DFT results

Ti6ZnGa [Pm-3] (+4.5% biaxial strain in the (001) plane) was studied in PET-OMat-S (machine-learned potential), where its volume equals 17.4 Å³/atom.
Mn4Pt5Ni [P4/mmm] (at 1.5 GPa) was studied in DFT-LDA (remark: doubtful), where its density of states within about 0.2 eV of the Fermi level equals 0.974 states/eV per atom, its spin polarisation near the Fermi level equals 14.31 % and its largest spin moment on one atom equals 3.657 μB.
Within r2SCAN meta-GGA, Hf6NiGa2 [P-62m] is found to have a lattice constant a of 7.696 Å, a lattice constant c of 3.345 Å, a density of 12.28 g/cm³, a mean distance to the nearest neighbour of 2.739 Å, a shortest distance from Hf to its first shell of neighbours of 2.562 Å and a longest distance from Hf to its first shell of neighbours of 3.345 Å.
Within r2SCAN meta-GGA, ordered Ba0.5Sr0.5LiP [P-3m1, trigonal] is found to have a volume of 23.8 Å³/atom.
Hf2ZrSnS8 [P1, triclinic] (ordered P1 structure) was studied in PBE0, where its computed band gap equals 2.16 eV.
Within r2SCAN meta-GGA, Na2SnCl4 [Cmmm, orthorhombic] (at the lattice parameters of Na2SnBr4) is found to have a computed band gap of 3.19 eV.
Hg2TlAlCl4 [Cm, monoclinic] was studied in AM05 (remark: doubtful: it relaxed to a cell whose proportions differ from the given one's by over 8%), where its formation energy equals -1.09 eV/atom.
TlRbLi2Te2 [P4mm, tetragonal] was studied in r2SCAN meta-GGA (remark: doubtful), where its hole mass (harmonic mean over directions) equals 0.513 m_e.
Within rev-vdW-DF2, MnC2N2S2 [C2/m] (spins 120° spiral) is found to have a net magnetic moment of 0.00 μB/atom.
Within r2SCAN+D3(BJ), InB7P6As2 [P3m1, trigonal] (+1.6% biaxial (0001) strain at constant perpendicular cell length) is found to have a mean distance to the nearest neighbour of 2.030 Å, a shortest distance from P to its first shell of neighbours of 1.949 Å and a longest distance from P to its first shell of neighbours of 1.982 Å.
As measured, unstrained SmCo3B2 (P6/mmm) has a volume of 11.29 Å³/atom (diffraction). SmCo3B2 [P6/mmm, hexagonal] (ε_[0001] = -3.6%, uniaxial) was studied in PET-OMat-S (machine-learned potential), where its volume equals 11.0 Å³/atom.
K2LaYO4 [P2/m, monoclinic] was studied in HSE06 hybrid DFT, where its computed band gap equals 5.11 eV.
Within HSE06 hybrid DFT, CdSbSe2Cl [C2/m, monoclinic] (at the lattice parameters of CdSbS2Cl) is found to have a computed band gap of 2.02 eV.
VNi4S4 [I-42m, tetragonal] was studied in DFT (PBEsol), where its elastic constant C33 equals 174.6 GPa, its elastic constant C44 equals 45.76 GPa, its Poisson's ratio (Hill average) equals 0.354, its longitudinal speed of sound in a polycrystal equals 6.021 km/s, its transverse speed of sound in a polycrystal equals 2.860 km/s and its elastic Debye temperature equals 390.9 K.
Within mBEEF, ordered In0.4Ga0.2Al0.4As [I-4m2, tetragonal] (at the lattice parameters of In2GaAl2Sb5) is found to have a computed band gap of 0.00 eV.
Within r2SCAN meta-GGA, Pb2CdS3 [Amm2, orthorhombic] is found to have a computed band gap of 0.93 eV.
ordered W0.75Mo0.25O3 [I4mm, tetragonal] (external pressure of 3 GPa) was studied in HSE06 hybrid DFT (remark: doubtful), where its hole mass (harmonic mean over directions) equals 1.512 m_e.
Within SCAN+rVV10, quaternary Heusler CrFeCoGe [F-43m] is found to have a computed band gap of 0.00 eV.
V2MoO8 [Cmm2, orthorhombic] (under biaxial strain of -1% in the (010) plane) was studied in PET-OMAD-S (machine-learned potential), where its energy relative to the unstrained cell equals 1.406 meV/atom and its mean in-plane stress, positive in tension equals -1.777 GPa.
Within M06-SX, plutonium diselenide (PuSe2) [P4/nmm, tetragonal] is found to have a largest spin moment on one atom of 5.029 μB.
Within r2SCAN meta-GGA, Pt5Cu [P-62m] is found to have a density of states within about 0.2 eV of the Fermi level of 1.556 states/eV per atom, a shear modulus (Hill average) of 58.12 GPa, a Young's modulus (Hill average) of 161.7 GPa, an elastic constant C11 of 363.2 GPa, an elastic constant C12 of 216.4 GPa and an elastic constant C13 of 183.1 GPa.
Within r2SCAN meta-GGA, VCu3 [P63/mmc] is found to have a density of states within about 0.2 eV of the Fermi level of 0.895 states/eV per atom and a largest spin moment on one atom of 2.221 μB.
In experiments on PuPt2 (Fd-3m), the formation enthalpy is -190 kJ/mol, or -0.656 eV/atom (298 K, Knudsen effusion mass spectrometry). Within DFT (PBEsol), C15 PuPt2 is found to have a formation energy of -0.93 eV/atom.
ZnCu3O4 [Pm-3n, cubic] was studied in SevenNet-l3i5 (machine-learned potential), where its shear modulus (Hill average) equals 25.75 GPa, its Young's modulus (Hill average) equals 73.62 GPa, its elastic constant C11 equals 281.6 GPa, its elastic constant C12 equals 121.0 GPa, its elastic constant C44 equals 9.00 GPa and its Poisson's ratio (Hill average) equals 0.430.